First-principles data

We ran DFT (PBE) on ordered EuTe0.5S0.5 [R-3m] and found that its atomic volume is 29.7 Å³/atom.
We ran r2SCANh on Ag2GeS3 [Cmc21] and found that its atomic volume is 22.4 Å³/atom. When it is measured, the volume is 22.06 Å³/atom (diffraction).